{"formula": "ZnSiSe3", "sg": "Cm", "xc": "optB88-vdW", "calculated E_gap [eV]": 0.39}
{"formula": "GeSe", "case": "sheet, +2% uniaxial strain in its plane, at right angles to a shortest lattice vector", "xc": "r2SCAN", "electron affinity [eV]": 3.30}
{"formula": "Sr2In2O5", "sg": "Ima2", "case": "at the lattice parameters of Ba2In2O5", "xc": "PBEsol", "remark": "doubtful", "reciprocal of the direction-averaged inverse hole effective mass [m_e]": 0.740}
{"formula": "Y2Sc3BN6", "sg": "P3m1", "xc": "SevenNet-l3i5 (machine-learned potential)", "remark": "without LO-TO splitting", "top zone-centre optical mode [cm⁻¹]": 657}
{"formula": "ZnCdPbO3", "sg": "P4mm", "case": "at 1.5 GPa", "xc": "LDA", "volume [Å³/atom]": 14.2}
{"formula": "ordered Sn0.75Ge0.25Se", "sg": "Pm", "case": "+0.5% equibiaxial strain in (001)", "xc": "r2SCAN+rVV10", "calculated minimum vertical band gap [eV]": 1.202}
{"formula": "Mg2LaTe3F", "sg": "P-6m2", "xc": "PBEsol", "bulk modulus [GPa]": 60}
{"formula": "sillimanite (Al2SiO5)", "case": "-3% equibiaxial strain in (100)", "xc": "PBEsol", "electron effective mass [m_e]": 0.43}
{"formula": "lautite (CuAsS)", "sg": "Pnma", "case": "+1% biaxial strain in the (010) plane, other dimensions held", "xc": "LDA", "calculated E_gap [eV]": 0.00}
{"formula": "Ba2CaHf3O9", "sg": "Amm2", "xc": "MACE-MPA-0 (machine-learned potential)", "E_f [eV per atom]": -3.49}
{"formula": "IrPdSi2", "sg": "P21/m", "xc": "SevenNet-l3i5 (machine-learned potential)", "lowest optical phonon frequency at Γ (imaginary shown as negative) [cm⁻¹]": 46.12}
{"formula": "Mo2S3Te", "sg": "P3m1", "case": "-4.5% biaxial strain in the (0001) plane", "xc": "vdW-DF2", "calculated minimum vertical band gap [eV]": 0.997}
{"formula": "InGa2AlO6", "sg": "R3", "case": "+2.4% biaxial strain in the (0001) plane, other dimensions held", "xc": "PBE", "calculated minimum vertical band gap [eV]": 2.355}
{"formula": "Ge9SnSi2", "sg": "Cm", "case": "uniaxially strained by +1.5% along [010]", "xc": "r2SCAN", "lattice parameter a [Å]": 14.95, "lattice parameter b [Å]": 4.077, "cell parameter along the c axis [Å]": 9.603, "ρ_calc [g/cm³]": 4.896, "mean nearest-neighbour distance [Å]": 2.447, "shortest center-to-vertex distance in the Sn coordination polyhedron [Å]": 2.583}
{"formula": "LiNbO3-type GaFeO3", "sg": "R3c", "xc": "r2SCAN", "remark": "not the ground state", "net spin moment [Bohr magnetons per atom]": 1.00, "measured": "GaFeO3 (orthorhombic Pc2_1n, Pna21): saturation moment per atom 0.09 μB (ceramic, 5 K, vibrating sample magnetometry)"}
{"formula": "Ba3SnTi2O9", "sg": "Cmmm", "xc": "MACE-MPA-0 (machine-learned potential)", "remark": "without LO-TO splitting", "top zone-centre optical mode [cm⁻¹]": 694}